Computed values

Calculations on UAgGa (P6_3/mmc, #194) with PBEsol+D3(BJ)-ATM yield a net spin moment of 0.90 μB per atom.
With r²SCAN+rVV10, we obtain for Fe3S4 (C2/m, #12) a DOS within ~0.2 eV of EF of 0.455 states/eV per atom, a spin polarization near the Fermi level of -13.82 % and a highest spin magnetic moment among all atomic sites of 1.131 Bohr magnetons. Measurements on Fe3S4 (Fd-3m) find an ordered moment of 3 μB (for Fe, 10 K, neutron powder diffraction).
Calculations on Hf3Co2Cu3 (P-62m, #189) with SevenNet-0 (machine-learned potential) (remark: doubtful: it relaxed to a cell whose proportions differ from the given one's by over 8%) yield an enthalpy of formation of -0.26 eV per atom.
With PBEsol, we obtain for Ti3MoAl2 (Cmmm, #65) (+3% biaxial strain in the (100) plane) a DOS within ~0.4 eV of EF of 0.651 states/eV per atom, a total energy per atom referenced to zero strain of 22.02 meV atom⁻¹ and a mean in-plane stress (negative in compression) of 7.353 GPa.
With HSE06+D3(BJ), we obtain for C8H18N2Te4 (C2/m) (at 1 GPa) a cell volume per atom of 11.6 A^3/atom.
Calculations on C2H10N2Se5 (P2_12_12, #18) with rVV10 yield an electron effective mass m* of 1.35 m₀.
With optB88-vdW, we obtain for YGaCl6 (R-3, #148) (remark: doubtful) a hole conductivity effective mass (directional harmonic mean) of 1.090 m₀.
With PBEsol, we obtain for YWO4 (I4_1/a, #88) (at 12 GPa) a cell volume per atom of 11.0 A^3/atom.
With HSE06, we obtain for AgInSe2 (P4_2/m, #84) a cell volume per atom of 38.2 A^3/atom. Experiment gives AgInSe2 (I-42d) a volume of 27.00 Å³/atom (diffraction).
With r²SCAN, we obtain for Y7Ni2TeSe (Imm2) (-1% uniaxial strain along [001]) a longest Se bond length in the first coordination shell of 3.158 Å and an average transverse strain of 0.272 %.
With SCAN+rVV10, we obtain for NbWMo (P3m1) (at 16 GPa) a DOS within ~0.2 eV of EF of 0.445 states/eV per atom and a mean Fermi velocity ⟨vF⟩ of 8.717 10⁵ m/s.
Calculations on BaCrF6 (Fm-3m, #225) with LDA yield a net spin moment of 0.25 μB per atom.
Calculations on Cu5Pd (P4/mmm, #123) with PET-OMat-S (machine-learned potential) yield a cell volume per atom of 12.4 A^3/atom.
With r²SCAN, we obtain for Ba2CaRu3O9 (R-3m, #166) a cell volume per atom of 13.2 A^3/atom.
With PET-OMAD-S (machine-learned potential), we obtain for Ge7Si (P-4m2, #115) (+2% uniaxial strain along [100]) a lowest optical-branch frequency at the BZ center (negative for an imaginary mode) of 68.29 cm-1.
With HSE06, we obtain for W4Se5Te3 (P3m1, #156) a calculated band gap of 0.35 eV.
Calculations on Co5Ga4Al (P4/mmm) (-0.75% uniaxial strain along [110]) with PBEsol (remark: doubtful: the average over energy may be far from the value at the Fermi level itself, and can even change the other way) yield a DOS within ~0.2 eV of EF of 0.623 states/eV per atom.
With HSE06+D3(BJ), we obtain for C4H10N2O4 (P2_12_12_1, #19) (at 2 GPa) a calculated band gap of 6.64 eV. In experiments on C4H10N2O4 (P212121) at ambient pressure, the optical gap is 5.1 eV (single crystal, UV-vis absorbance and diffuse reflectance edge).
With PBEsol, we obtain for LaLu2TaO7 (Cmcm, #63) (-0.75% biaxial strain in the (001) plane) a cell volume per atom of 13.1 A^3/atom.
Calculations on MgRuCo2C (P4/mmm, #123) with PBEsol yield a cell volume per atom of 11.3 A^3/atom.
Calculations on HfN (P-62m, #189) (+3% biaxial strain in the (0001) plane) with PBEsol yield a DOS within ~0.2 eV of EF of 0.633 states/eV per atom, a total energy per atom referenced to zero strain of 31.73 meV atom⁻¹ and a mean in-plane stress (negative in compression) of 13.69 GPa.
Calculations on BeSn2ZnTe4 (C2/m, #12) with r²SCAN (remark: doubtful: it includes the strain energy of another functional's geometry) yield an enthalpy of formation of -0.11 eV per atom.
Calculations on 2H-WS2 (P6_3/mmc, #194) with rev-vdW-DF2 yield a cell volume per atom of 18.0 A^3/atom. Measurements on WS2 (P63/mmc) find a volume of 17.68 Å³/atom (diffraction).
With PBEsol, we obtain for Al7As4Sb3 (R3, #146) an electron effective mass m* of 0.32 m₀.
Calculations on Sr4Zn (I4/mmm, #139) with PBEsol yield a lowest optical-branch frequency at the BZ center (negative for an imaginary mode) of 41.95 cm-1.
With PBEsol+SOC, we obtain for NdSb2O4Cl (P4/mmm, #123) a net spin moment of 0.36 μB per atom.
Calculations on AuSb2 (Fm-3m) with PBEsol yield a volumetric mass density of 9.421 g cm⁻³, a mean nearest-neighbour distance of 2.932 Å, a lattice constant a of 6.772 Å and an average distance from the Sb site to its 4 nearest neighbors of 2.932 Å. As measured, it has a = 6.656 Å (diffraction). As measured, AuSb2 (cubic, Pa-3) has a density of 9.98 g/cm³.
Calculations on HfZrTi2Pd2 (I4/mmm) (I4/mmm order with 80% unlike pairs) with SevenNet-0 (machine-learned potential) yield a cell volume per atom of 18.2 A^3/atom.
Calculations on SrCo2O3 (Cmmm, #65) (+1.12% shear strain between [001] and [010]) with r²SCAN (remark: doubtful) yield a highest spin magnetic moment among all atomic sites of 1.239 Bohr magnetons.
Calculations on MgIn2P2 (P63/mmc) with PET-OMAD-S (machine-learned potential) yield a B0 of 60 GPa.
With r²SCAN+rVV10, we obtain for PtMoS4 (C2/m, #12) an enthalpy of formation of -0.48 eV per atom.
With PET-OMAD-S (machine-learned potential), we obtain for AgGe2P3 (Imm2, #44) (remark: without LO-TO splitting) an ω_max(Γ) of 390 cm-1.